Within r2SCAN, ScMgCuAsP (P3m1) is found to have a calculated energy band gap of 0.35 eV.

TlBa2TaO6 (C2/m) was studied in r2SCAN, where its formation energy equals -2.68 eV/atom.

Tl4SnS3 (P4/ncc) was studied in r2SCAN+rVV10, where its net magnetic moment μ equals 0.00 μB per atom.

SrIn3Ge (I4mm) (compare: mixture) was studied in RPBE, where its GGA-RPBE atomic volume equals 30.01 Å3/atom and its ΔEf (RPBE) equals -0.217 eV/atom.

ThCr2Si2-type ScCo2Si2 was studied in LDA, where its atomic volume equals 12.9 Å3/atom.

SrCdGeSe4 (Ama2) was studied in r2SCAN, static, by perturbation theory, where its powder-averaged static SHG coefficient equals 17.72 pm/V and its largest zero-frequency second-harmonic coefficient d for co-polarized fields equals 27.18 pm/V.

Within PBE, for the best-conducting or the mean polarisation, 1T-lithium titanium disulfide (P-3m1) (wavelength: 633, thickness: 10) is found to have a lowest plasmon resonance energy (max-conductivity or avg. polarization) of 1.16 eV and a photon energy for an interband contribution of 1 to the imaginary permittivity (light polarized along the best-conducting direction or polarization-averaged) of 0.33 eV.

Within r2SCAN, YCu3Al2 (Cmmm) is found to have an atomic volume of 15.7 Å3/atom.

Within r2SCAN, magnesium orthotitanate (R3m) (remark: without LO-TO splitting) is found to have a highest-frequency Γ mode without LO–TO splitting of 765 cm-1. Experimentally, Mg2TiO4 (alloy, Fd-3m) has a highest zone-centre phonon of 728 cm⁻¹ (Raman spectroscopy).

YCu2ScTe4 (P3m1) was studied in HSE06+D3, where its calculated energy band gap equals 0.91 eV.

CaLa3H2 (R-3m) was studied in r2SCAN, where its density equals 4.96 g/cc and its atomisation energy per atom equals 3.35 eV/atom.

Within r2SCAN+rVV10, Ti2TaCu2 (I4/mmm) is found to have a calculated energy band gap of 0.00 eV.

Sr2SnS3F2 (Pnma) was studied in r2SCAN, where its density equals 4.22 g/cc, its signed distance to the hull of all other phases (positive above) equals -28 meV per atom and its atomisation energy per atom equals 4.61 eV/atom.

ZrGe2O6 (P-31m) was studied in the Bethe-Salpeter equation (on r2SCAN's bands), where its BSE binding energy of the lowest singlet exciton equals 0.785 eV, its E(first bright exciton) − E(S1) equals 53 meV, its first bright exciton's total oscillator strength equals 0.27 per nm³ and its singlet–triplet exchange splitting of the lowest exciton equals 16.5 meV.

Within a calculation of effective masses (r2SCAN on HSE06+D3's structure, without spin-orbit coupling), SrCaSe2S2 (F222) is found to have a mh* along the lightest direction of 0.33 mₑ, a mh* along the heaviest direction of 1.95 mₑ, an energy separation to the next band at the valence band maximum of 1.35 eV, a minimum energy separation to the next conduction band for states near the CBM of 0.83 eV and a minimum VB1–VB2 splitting over states near the VBM of 1.24 eV.

PbThSe (P4/nmm) was studied in PET-MAD, harmonic, on a structure that the potential relaxed and DFT didn't, where its frequency of the softest zone-centre optic mode with a machine-learning interatomic potential (negative when imaginary) equals 45 cm-1, its highest zone-centre mode wavenumber from an ML force field neglecting LO/TO splitting equals 148 cm-1, its phonon ω_min over cell-doubling q (ML potential, < 0 if imaginary) equals 17 cm-1, its wavenumber of the largest imaginary mode from a machine-learned force field (written as negative, 0 if absent) equals 0 cm-1, its maximum phonon frequency (machine-learning potential) equals 154 cm-1 and its first moment of the normalised phonon DOS from a machine-learned potential equals 97 cm-1.

Within r2SCAN, of the electrons alone, at long wavelengths, chlorosodalite (Na4Al3Si3O12Cl) is found to have an index of refraction of 1.485 and an optical birefringence of 0.000. In experiments on Na4Al3Si3O12Cl (P-43n), the refractive index is 1.483 (sodalite, at 589 nm, approximate).

Within HSE06, Rb3TeO3F3 (R3) is found to have a calculated energy band gap of 4.67 eV.

CsSbSe2 (R-3m) was studied in r2SCAN with spin-orbit coupling, where its r2SCAN spin splitting at the conduction band minimum equals 0.000 meV, its valence-band-edge spin splitting calculated with r²SCAN equals 0.000 meV, its αR (CBM, r2SCAN) equals 0.00 eV Å, its αR (VBM, r2SCAN) equals 0.00 eV Å and its valence-band-edge valley splitting calculated with r²SCAN equals 0.000 meV.

Within r2SCAN, rubidium tellurate (P4122) is found to have a calculated minimum direct energy gap of 2.87 eV.

sodium orthoborate (Imm2) was studied in PBEsol (remark: without LO-TO splitting), where its highest-frequency Γ mode without LO–TO splitting equals 1229 cm-1.

ZrCu2Cd (Fm-3m) was studied in r2SCAN, where its formation energy equals -0.17 eV/atom.

Within r2SCAN, Mg2BiBr (R-3m) is found to have a net magnetic moment μ of 0.00 μB per atom.

CaRhBeSi2 (P4/nmm) was studied in PBE, where its atomic volume equals 15.9 Å3/atom.

Zn2PF (I-42d) was studied in r2SCAN, where its density equals 4.31 g/cc, its signed distance to the hull of all other phases (positive above) equals 157 meV per atom and its atomisation energy per atom equals 2.79 eV/atom.

NaBP2O7 (Cmce) was studied in r2SCAN+rVV10, where its net magnetic moment μ equals 0.00 μB per atom.

BaSn (Pm-3m) was studied in r2SCAN, where its calculated energy band gap equals 0.00 eV.

LaIrSiH (P4/nmm) was studied in r2SCAN, where its density equals 8.85 g/cc, its signed distance to the hull of all other phases (positive above) equals -20 meV per atom, its atomisation energy per atom equals 5.51 eV/atom and its density of states at the Fermi level equals 0.39 per eV per atom.

Nb3Se5Br7 (P21/m) was studied in r2SCAN+rVV10 with independent particles and HSE06's gap, at long wavelengths, where its long-wavelength birefringence in the independent-particle approximation equals 0.188 and its long-wavelength refractive index (IPA) equals 2.56.

Within r2SCAN, CsTlO2 (R-3m) is found to have an εs of 16.4.

KSbO2 (C2/c) was studied in rev-vdW-DF2, where its formation energy equals -1.62 eV/atom.

Li6CaCu (P4/mmm) was studied in r2SCAN, where its net magnetic moment μ equals 0.00 μB per atom.